DFT results

In3P2As (I-4m2) by GFN1-xTB (tight binding) => VRH shear modulus G 20.99 GPa, E<sub>VRH</sub> 56.63 GPa, elastic constant C<sub>11</sub> 95.59 GPa, elastic constant C<sub>12</sub> 38.72 GPa, elastic constant C<sub>13</sub> 52.68 GPa, elastic constant C<sub>33</sub> 82.64 GPa
HfAu2In (Fm-3m) by PET-OMAD-S (machine-learned potential) => VRH shear modulus G 26.43 GPa, E<sub>VRH</sub> 74.51 GPa, elastic constant C<sub>11</sub> 149.3 GPa, elastic constant C<sub>12</sub> 131.7 GPa, elastic constant C<sub>44</sub> 52.88 GPa, polycrystalline Poisson's ratio ν (Hill average) 0.410
rocksalt MgSe by DFT-PBE => VRH shear modulus G 41.60 GPa, E<sub>VRH</sub> 101.7 GPa, elastic constant C<sub>11</sub> 115.0 GPa, elastic constant C<sub>12</sub> 33.89 GPa, elastic constant C<sub>44</sub> 42.32 GPa
NbZrRuC (P-6m2) by PET-MAD-S 1.6 (machine-learned potential) => VRH shear modulus G 72.46 GPa, E<sub>VRH</sub> 194.9 GPa, elastic constant C<sub>11</sub> 351.7 GPa, elastic constant C<sub>12</sub> 108.9 GPa, elastic constant C<sub>13</sub> 146.7 GPa, elastic constant C<sub>33</sub> 389.7 GPa
TiRhCoAl (P4mm) by MACE-MPA-0 (machine-learned potential) => VRH shear modulus G 76.78 GPa, E<sub>VRH</sub> 203.0 GPa, elastic constant C<sub>11</sub> 256.6 GPa, elastic constant C<sub>12</sub> 170.8 GPa, elastic constant C<sub>13</sub> 143.3 GPa, elastic constant C<sub>33</sub> 281.1 GPa
Al<sub>2</sub>NP (P3m1) by PET-OMAD-S (machine-learned potential) => VRH shear modulus G 45.10 GPa, E<sub>VRH</sub> 119.2 GPa, elastic constant C<sub>11</sub> 166.2 GPa, elastic constant C<sub>12</sub> 76.53 GPa, elastic constant C<sub>13</sub> 66.85 GPa, elastic constant C<sub>33</sub> 264.3 GPa
Li<sub>4</sub>ZnCd<sub>3</sub>As<sub>4</sub> (P-43m) by DFT-PBEsol => VRH shear modulus G 34.58 GPa, E<sub>VRH</sub> 85.62 GPa, largest normal-mode wavenumber at the simulation cell's Brillouin-zone center 329.4 cm-1, formation energy referenced to the F-43m phases of LiZnAs and LiCdAs 4.520 meV atom⁻¹, polycrystalline Poisson's ratio ν (Hill average) 0.238, v<sub>L</sub> (polycrystal) 4.393 km/s
B1 TlCl by PET-OMAD-S (machine-learned potential) => VRH shear modulus G 6.09 GPa, E<sub>VRH</sub> 16.78 GPa, elastic constant C<sub>11</sub> 49.88 GPa, elastic constant C<sub>12</sub> 9.03 GPa, elastic constant C<sub>44</sub> 1.85 GPa, polycrystalline Poisson's ratio ν (Hill average) 0.377; vs measured: TlCl (CsCl type, Pm-3m): Poisson's ratio 0.33 (300 K, Hill average from single-crystal constants, ultrasonic pulse); TlCl (Pm-3m): shear modulus 9.2 GPa, Young's modulus 24 GPa
cubic Mg<sub>2</sub>Si, -0.8% axial strain in the [111] direction by DFT-PBEsol => VRH shear modulus G 44.85 GPa, E<sub>VRH</sub> 106.7 GPa, strain energy 0.488 meV atom⁻¹, uniaxial stress (+ tensile, − compressive) -0.899 GPa, polycrystalline Poisson's ratio ν (Hill average) 0.189, v<sub>L</sub> (polycrystal) 7.600 km/s; vs measured: unstrained Mg2Si (Fm-3m): shear modulus 47.6 GPa (Voigt average from measured stiffnesses), Poisson's ratio 0.18; unstrained Mg2Si (antifluorite, Fm-3m): Young's modulus 120 GPa
α-CsCl by DFT-PBE => VRH shear modulus G 7.48 GPa, E<sub>VRH</sub> 19.15 GPa, elastic constant C<sub>11</sub> 32.50 GPa, elastic constant C<sub>12</sub> 5.49 GPa, elastic constant C<sub>44</sub> 4.92 GPa; vs measured: shear modulus 10.03 GPa (CsCl type, 298 K, Hill average from single-crystal constants, ultrasonic pulse), Young's modulus 25 GPa (cubic, 293 K, polycrystal average from single-crystal data), C11 36.706 GPa (300 K), C12 8.82 GPa (CsCl type, single crystal, 298 K), C44 8 GPa (CsCl structure, single crystal, 298 K, adiabatic, ultrasonic)
AlB2-type YB<sub>2</sub> (P6/mmm) by PET-OMAD-S (machine-learned potential) => VRH shear modulus G 139.6 GPa, E<sub>VRH</sub> 321.5 GPa, elastic constant C<sub>11</sub> 329.1 GPa, elastic constant C<sub>12</sub> 50.49 GPa, elastic constant C<sub>13</sub> 78.29 GPa, elastic constant C<sub>33</sub> 312.6 GPa
anti-CdI2-type Ta<sub>2</sub>C, P = 3 GPa by PET-OMAD-S (machine-learned potential) => VRH shear modulus G 114.0 GPa, E<sub>VRH</sub> 296.1 GPa, elastic constant C<sub>11</sub> 442.4 GPa, elastic constant C<sub>12</sub> 125.5 GPa, elastic constant C<sub>13</sub> 158.8 GPa, elastic constant C<sub>33</sub> 439.8 GPa
GaAlN<sub>2</sub> (R-3m) by DFT-PBEsol => VRH shear modulus G 181.2 GPa, E<sub>VRH</sub> 437.2 GPa, elastic constant C<sub>11</sub> 541.5 GPa, elastic constant C<sub>12</sub> 124.7 GPa, elastic constant C<sub>13</sub> 77.06 GPa
Ca<sub>2</sub>PI (R-3m) by PET-OMAD-S (machine-learned potential) => VRH shear modulus G 21.21 GPa, E<sub>VRH</sub> 52.62 GPa, elastic constant C<sub>11</sub> 70.61 GPa, elastic constant C<sub>12</sub> 19.39 GPa, elastic constant C<sub>13</sub> 19.15 GPa, elastic constant C<sub>33</sub> 50.75 GPa
B2 IrAl by DFT-PBE => VRH shear modulus G 89.39 GPa, E<sub>VRH</sub> 237.4 GPa, elastic constant C<sub>11</sub> 301.4 GPa, elastic constant C<sub>12</sub> 194.4 GPa, elastic constant C<sub>44</sub> 126.1 GPa, polycrystalline Poisson's ratio ν (Hill average) 0.328
B20 CoSi (P2<sub>1</sub>3), P = 3 GPa by DFT-PBEsol => VRH shear modulus G 133.5 GPa, E<sub>VRH</sub> 341.2 GPa, elastic constant C<sub>11</sub> 430.8 GPa, elastic constant C<sub>12</sub> 168.6 GPa, elastic constant C<sub>44</sub> 135.2 GPa, polycrystalline Poisson's ratio ν (Hill average) 0.278; vs measured: CoSi (P213) at ambient pressure: C11 345.3 GPa (single crystal, 300 K), C12 133.2 GPa (single crystal, 6.5 K, sound velocities), C44 115.9 GPa (single crystal, 300 K)
HfAu<sub>2</sub>Zn (Fm-3m) by PET-OMAD-S (machine-learned potential) => VRH shear modulus G 23.43 GPa, E<sub>VRH</sub> 66.78 GPa, elastic constant C<sub>11</sub> 162.1 GPa, elastic constant C<sub>12</sub> 141.4 GPa, elastic constant C<sub>44</sub> 40.19 GPa, polycrystalline Poisson's ratio ν (Hill average) 0.425
Nb<sub>4</sub>Si<sub>2</sub>CN (P-3m1) by PET-MAD-S 1.6 (machine-learned potential) => VRH shear modulus G 105.5 GPa, E<sub>VRH</sub> 270.9 GPa, elastic constant C<sub>11</sub> 285.1 GPa, elastic constant C<sub>12</sub> 141.8 GPa, elastic constant C<sub>13</sub> 173.4 GPa, elastic constant C<sub>33</sub> 358.0 GPa
hcp Ti by PET-OMAD-S (machine-learned potential) => VRH shear modulus G 47.74 GPa, E<sub>VRH</sub> 124.9 GPa, elastic constant C<sub>11</sub> 174.6 GPa, elastic constant C<sub>12</sub> 79.09 GPa, elastic constant C<sub>13</sub> 68.93 GPa, elastic constant C<sub>33</sub> 195.9 GPa; vs measured: shear modulus 43.8 GPa (293 K, isotropic aggregate), Young's modulus 120 GPa (hcp), C11 162 GPa (hcp, single crystal), C12 92 GPa (hcp alpha, single crystal, ultrasonic), C13 69 GPa (hcp alpha, single crystal, ultrasonic), C33 181 GPa (hcp alpha, single crystal, ultrasonic)
Zr<sub>2</sub>HfN<sub>3</sub> (P-3m1) by MACE-MPA-0 (machine-learned potential) => VRH shear modulus G 129.3 GPa, E<sub>VRH</sub> 332.5 GPa, elastic constant C<sub>11</sub> 422.8 GPa, elastic constant C<sub>12</sub> 163.7 GPa, elastic constant C<sub>13</sub> 189.6 GPa, elastic constant C<sub>33</sub> 396.4 GPa
GaInN<sub>2</sub> (P-4m2) by DFT-PBEsol => VRH shear modulus G 73.06 GPa, E<sub>VRH</sub> 189.9 GPa, elastic constant C<sub>11</sub> 279.4 GPa, elastic constant C<sub>12</sub> 62.00 GPa, elastic constant C<sub>13</sub> 130.2 GPa
rock-salt KBr (Fm-3m) by PET-OMAD-S (machine-learned potential) => VRH shear modulus G 7.85 GPa, E<sub>VRH</sub> 20.02 GPa, elastic constant C<sub>11</sub> 34.97 GPa, elastic constant C<sub>12</sub> 4.85 GPa, elastic constant C<sub>44</sub> 4.91 GPa, largest normal-mode wavenumber at the simulation cell's Brillouin-zone center 117.0 cm-1; vs measured: shear modulus 7.9 GPa (rock salt, single crystal, 300 K, Hill average of single-crystal constants, ultrasonic pulse), Young's modulus 27 GPa, C11 33.3 GPa (single crystal, 298 K), C12 5.8 GPa (cubic, single crystal, 298 K), C44 5.07 GPa (cubic, single crystal, 298 K)
In2BP2As (I-4m2) by DFT-PBEsol => VRH shear modulus G 32.56 GPa, E<sub>VRH</sub> 86.03 GPa, elastic constant C<sub>11</sub> 121.0 GPa, elastic constant C<sub>12</sub> 48.79 GPa, elastic constant C<sub>13</sub> 61.99 GPa, elastic constant C<sub>33</sub> 139.7 GPa
YAuO2 (P63/mmc), on the lattice of YAgO2 by PET-OMAD-S (machine-learned potential) => VRH shear modulus G 55.16 GPa, E<sub>VRH</sub> 143.5 GPa, elastic constant C<sub>11</sub> 182.5 GPa, elastic constant C<sub>12</sub> 57.22 GPa, elastic constant C<sub>13</sub> 89.48 GPa, elastic constant C<sub>33</sub> 284.1 GPa
MoZrTiN<sub>3</sub> (I4mm) by PET-OMAD-S (machine-learned potential) => VRH shear modulus G 90.83 GPa, E<sub>VRH</sub> 242.7 GPa, elastic constant C<sub>11</sub> 414.0 GPa, elastic constant C<sub>12</sub> 272.5 GPa, elastic constant C<sub>13</sub> 92.59 GPa, elastic constant C<sub>33</sub> 483.5 GPa
CrW (Pm-3m) by PET-OMAD-S (machine-learned potential) => VRH shear modulus G 110.9 GPa, E<sub>VRH</sub> 293.1 GPa, largest normal-mode wavenumber at the simulation cell's Brillouin-zone center 296.4 cm-1, ΔE<sub>mix</sub> vs. Im-3m Cr and Im-3m W 36.97 meV atom⁻¹, polycrystalline Poisson's ratio ν (Hill average) 0.322, v<sub>L</sub> (polycrystal) 5.382 km/s
antifluorite Na<sub>2</sub>O by DFT (LDA) => VRH shear modulus G 36.18 GPa, E<sub>VRH</sub> 89.74 GPa, elastic constant C<sub>11</sub> 120.4 GPa, elastic constant C<sub>12</sub> 26.10 GPa, elastic constant C<sub>44</sub> 30.28 GPa
YScP<sub>2</sub>O<sub>8</sub> (I-4m2) by PET-OMAD-S (machine-learned potential) => VRH shear modulus G 70.66 GPa, E<sub>VRH</sub> 182.7 GPa, largest normal-mode wavenumber at the simulation cell's Brillouin-zone center 1072 cm-1, formation energy referenced to the I41/amd phases of YPO<sub>4</sub> and ScPO<sub>4</sub> 18.00 meV atom⁻¹, polycrystalline Poisson's ratio ν (Hill average) 0.292, v<sub>L</sub> (polycrystal) 7.762 km/s
LiHgAs (F-43m) by DFT-PBEsol => VRH shear modulus G 26.13 GPa, E<sub>VRH</sub> 67.26 GPa, elastic constant C<sub>11</sub> 79.83 GPa, elastic constant C<sub>12</sub> 39.05 GPa, elastic constant C<sub>44</sub> 30.84 GPa, polycrystalline Poisson's ratio ν (Hill average) 0.287
brucite MgH<sub>2</sub>O<sub>2</sub>, applied [11-20]–[1-100] shear of +1.2% by PBE+D3(BJ) => VRH shear modulus G 42.43 GPa, E<sub>VRH</sub> 101.8 GPa, strain energy 0.209 meV atom⁻¹, shear stress σ<sub>s</sub> 0.706 GPa, polycrystalline Poisson's ratio ν (Hill average) 0.199; vs measured: unstrained MgH2O2 (P-3m1): shear modulus 33.4 GPa (Brillouin elastic constants)
rocksalt BaS by DFT (LDA) => VRH shear modulus G 27.57 GPa, E<sub>VRH</sub> 70.11 GPa, elastic constant C<sub>11</sub> 116.9 GPa, elastic constant C<sub>12</sub> 18.15 GPa, elastic constant C<sub>44</sub> 18.27 GPa
PbAg<sub>2</sub>S<sub>2</sub> (P-3m1) by DFT-PBEsol => VRH shear modulus G 21.74 GPa, E<sub>VRH</sub> 59.18 GPa, elastic constant C<sub>11</sub> 100.1 GPa, elastic constant C<sub>12</sub> 58.32 GPa, elastic constant C<sub>13</sub> 55.81 GPa, elastic constant C<sub>33</sub> 98.64 GPa